According to MACE-MPA-0 (machine-learned potential), HfZrTi2As2 (space group I4mm) (at 10 GPa) has a cell volume per atom of 16.4 Å³/atom.
According to r²SCAN, SnSrK2Te4 (space group I-42m) has a cell volume per atom of 37.2 Å³/atom.
According to PET-MAD-S 1.6+D3(BJ) (machine-learned potential), MgCd3STe3 (space group Pm) has a cell volume per atom of 31.5 Å³/atom.
At the SevenNet-l3i5 (machine-learned potential) level, HfSnK2Se4 (space group P2/m) shows a cell volume per atom of 29.1 Å³/atom.
According to r²SCAN, RhAg2Ga (space group P4/mmm) has a cell volume per atom of 15.5 Å³/atom.
At the PET-MAD-S 1.6 (machine-learned potential) level, NbWSiC3 (space group P3m1) shows a cell volume per atom of 12.4 Å³/atom.
At the HSE06+D3 level, Al2Mg2S3Te2 (space group P-3m1) shows a cell volume per atom of 23.9 Å³/atom.
At the PBEsol level, weberite-type TaLa3O7 (ε_[010] = -3%, uniaxial) shows a cell volume per atom of 14.4 Å³/atom.
At the PET-OMAD-S (machine-learned potential) level, Bi2NbHf3P2 (space group P3m1) shows a cell volume per atom of 20.3 Å³/atom.
According to PBEsol, ZnPtIrCa2 (space group Cm) has a cell volume per atom of 20.1 Å³/atom.
According to HSE12+SOC, α-lead dioxide (ε_[100] = +0.5%, uniaxial) has a cell volume per atom of 13.3 Å³/atom. Experiment gives unstrained PbO2 (Pbcn) a volume of 13.49 Å³/atom (diffraction).
According to LDA, Sc2ZrAlN (space group P4/mmm) has a cell volume per atom of 16.4 Å³/atom.
At the r²SCAN level, ordered Sn0.5Si0.5O2 (space group Cmmm) shows a cell volume per atom of 9.8 Å³/atom.
At the r²SCAN level, In4GaSb3Te3 (space group Pmm2) shows a cell volume per atom of 35.1 Å³/atom.
At the r²SCAN level, Ba3Br5Cl (space group Amm2) shows a cell volume per atom of 33.7 Å³/atom.
At the PET-OMat-S (machine-learned potential) level, InAuCo (space group Imma) shows a cell volume per atom of 18.8 Å³/atom.